Computed values

According to PET-OMat-S (machine-learned potential), anatase HfO2 (at 9 GPa) has an enthalpy relative to the fluorite phase of 80.35 meV/atom.
At the PBEsol level, HfTe2 (Fd-3m) shows a mean atomic volume of 29.6 Å³/atom.
At the PBE level, ordered Ge0.25Si0.75O2 (C2, #5) (-1% biaxial strain in the (001) plane) shows an a-axis length of 7.134 Å, a b of 7.131 Å, a c-axis length of 7.104 Å, a ρ_calc of 2.618 g/cm³, a mean NN distance of 1.639 Å and a minimum first-shell coordination distance d_min of Ge of 1.753 Å.
According to r2SCAN, hexagonal La2O3 (P-3m1, #164) (-3% biaxial strain in the (0001) plane) has a static relative permittivity of 22.9. Experimentally, unstrained La2O3 (hexagonal, P-3m1) has a static permittivity of 30.
At the PBE+D3(BJ) level, ZrPtSe4 (P2/c) (-1% biaxial strain in the (100) plane) (remark: without LO-TO splitting) shows a highest-frequency Γ mode without LO–TO splitting of 262 cm^-1.
At the r²SCAN+D3(BJ) level, Nb1 Sn3 Te8 (P-6m2, #187) shows a D(E) averaged from about 0.4 eV below to about 0.4 eV above EF of 0.589 states/eV per atom.
At the PBE level, In1 N1 shows a mean atomic volume of 16.5 Å³/atom. In the lab, it shows a volume of 15.39 Å³/atom (diffraction).
According to PBEsol, C1 N3 Nb3 Ta1 (Pmm2, #25) has a mean atomic volume of 10.8 Å³/atom.